First-principles data

1. scheelite-type barium tungstate(001), 2 O termination above BaW, from the bulk band edges: r2SCAN ionization energy 7.35 eV
2. CH₃O₃PPb(10-10) (R-3), H (out of H₂O) termination above H, HC (out of H₃CPO), H, H, CO, O (out of HO), H₂P (out of H₂CP), Pb, O, HO (out of H₂O) and CO, from the bulk band edges: HSE06 ionization energy 6.82 eV
3. ThOBr (R-3m): r2SCAN+rVV10 energy above hull 6 meV/atom, cohesive energy 6.52 eV/atom, density 7.67 g/cm³, formation energy with spin-orbit coupling -2.952 eV/atom
4. lanthanum yttrium oxide (Ibca), vacancy-mediated lanthanum self-diffusion, ion charge: 3, path: the easiest: HSE06 on a learned potential's paths migration barrier by its own sites alone 1.67 eV
5. CuAu-I-type Ga₂SbAs(100), GaAs termination above GaSb, from the bulk band edges: HSE06 ionization energy 4.87 eV
6. YSe2Cl2 (C2/m): r2SCAN+rVV10 exfoliation energy 9.5 meV/Å², exfoliation energy 45 meV/atom, exfoliation energy from a better stacking 11.4 meV/Å², layer ionisation energy 6.32 eV
7. Mg₄MnTe₄Se(210) (I-4), Mg termination above Mg₂MnTe₄Se: r2SCAN+rVV10 surface energy 0.50 J/m²
8. Ti₂Ni₂GaSb (I-42d), Hᵢ center, in the growth environment that most promotes this defect: r2SCAN with HSE06 band edges formation energy with Fermi level at valence band top (charge +1) 0.34 eV, formation energy with Fermi level at valence band top (charge 0) 1.04 eV
9. RuIn₃(111) (P4₂/mnm), a half layer of In termination above In, from the bulk band edges: r2SCAN electron affinity 3.89 eV
10. strontium molybdate(IV) (C2/m), vacancy-mediated strontium self-diffusion, ion charge: 2, path: the easiest: r2SCAN+U on a learned potential's paths migration barrier 2.88 eV
11. ScNiCuSi₂(001) (I-4m2), a half layer of Sc termination above Si: r2SCAN work function 3.30 eV
12. CrRh2Se4 (C2/m), (20-1) surface, ending in Se over Rh, Se and Cr: r2SCAN moment within spheres of topmost atoms (Cr) 3.19 μB
13. Mg2CdS3 (Fdd2), (010) surface, ending in MgCdS2 over S, from the bulk band edges: HSE06 ionization energy 7.10 eV
14. BaSrZn₂O₂Se₂ (P3m1), Va_Ba center: HSE06 (remark: further charges may be stable) transition level above valence band (+4/-2) 1.17 eV, transition level below conduction band (+4/-2) 1.96 eV
15. tetragonal perovskite strontium hafnate, Va_O center, on the 4a site, fractional coordinates 0, 0, 0.25: DD-RSH-CAM (remark: further charges may be stable; The perfect crystal gains by a distortion that a defect or a carrier set off in another calculation, so it is probably unstable at 0 K, and these numbers are for the undistorted form) transition level above valence band (+2/+1) 4.36 eV, transition level below conduction band (+2/+1) 2.70 eV, transition level above valence band (+1/0) 5.11 eV, transition level below conduction band (+1/0) 1.95 eV
16. aluminium titanate(100) (Cmc2₁), Al₂TiO₅ termination above Al₂TiO₅, from the bulk band edges: r2SCAN electron affinity 3.40 eV
17. wurtzite GaN (P63mc), K on Ga's site: HSE06 transition level above valence band (+1/0) 0.83 eV, transition level below conduction band (+1/0) 2.37 eV, transition level above valence band (0/-1) 1.15 eV, transition level below conduction band (0/-1) 2.05 eV, transition level above valence band (-1/-2) 1.58 eV, transition level below conduction band (-1/-2) 1.62 eV
18. chalcopyrite CuBSe₂, Va_B⁰ center, boron chemical potential at its upper limit: r2SCAN unrelaxed formation energy 1.20 eV
19. Ga2Al4O9 (P-3c1), (10-11) surface, ending in 3 O over GaAl2, from the bulk band edges: HSE06 electron affinity 2.65 eV
20. yttrium carbodiimide (C2/m), Va_Y center: HSE06 (remark: further charges may be stable) transition level above valence band (-1/-2) 1.13 eV, transition level below conduction band (-1/-2) 2.43 eV, transition level above valence band (-2/-3) 1.39 eV, transition level below conduction band (-2/-3) 2.18 eV
21. SrRhGeN (P4/nmm), (001) surface, ending in SrN over Ge: r2SCAN outer atoms move out from slab middle (Sr) -0.03 Å, outer atoms move out from slab middle (N) 0.00 Å
22. rock-salt MnO (Fm-3m): r2SCAN+U volume 10.9 Å³ per atom; vs experimental value: volume 10.96 Å³/atom (diffraction)
23. ThP₂(102) (Pnma), a half layer of P termination above P: r2SCAN tensile surface stress averaged over directions 0.3 N/m
24. Cu₂GaCrO₄(01-11) (P-3m1), a half layer of Cr termination above O: r2SCAN+U outer atoms move out from slab middle (Cr) -0.33 Å